Computed values

compound	symmetry	system	functional	result	lab value
triclinic In3TlH4Se4	P1	-	MACE-MPA-0+D3(BJ) (machine-learned potential)	lowest optical phonon at the zone centre (negative if imaginary) 30.97 cm⁻¹	-
hexagonal La-Pd-Sn compound LaPdSn	P63/mmc	-	DFT (PBEsol)	density 8.434 g/cm³; mean distance to the nearest neighbour 2.921 Å; lattice constant a 4.733 Å; lattice constant c 7.390 Å; mean distance from the Pd site to its 10 nearest neighbours 3.168 Å	-
orthorhombic Sc-Ni-Zn compound Sc2Ni2Zn	Immm	-	r2SCAN meta-GGA	density of states within about 0.2 eV of the Fermi level 0.598 states/eV per atom; Drude plasma energy (mean over directions) 4.260 eV; resistivity times mean free path, ρλ (mean over directions) 12.29 10⁻¹⁶ Ω m²	-
trigonal Pd-In-Ni-Sn compound PdInNiSn2	P3m1	on the lattice of PdAuNiSn2	optB86b-vdW	density of states within about 0.2 eV of the Fermi level 0.507 states/eV per atom	-
trigonal Hf-Ta-W compound HfTa2W3	P-3m1	-	DFT (PBEsol)	bulk modulus 235 GPa	-
wurtzite boron monoarsenide	P63mc	at 16 GPa	r2SCAN-L	volume 12.5 Å³/atom	BAs (F-43m) at ambient pressure: volume 13.63 Å³/atom (diffraction)
B2 GaCo	Pm-3m	+3% biaxial strain in the (111) plane	DFT (PBEsol)	lowest optical phonon at the zone centre (negative if imaginary) 200.3 cm⁻¹	-
monoclinic Al2Ga2P3Sb	C2	-	DFT (PBEsol)	volume 22.2 Å³/atom	-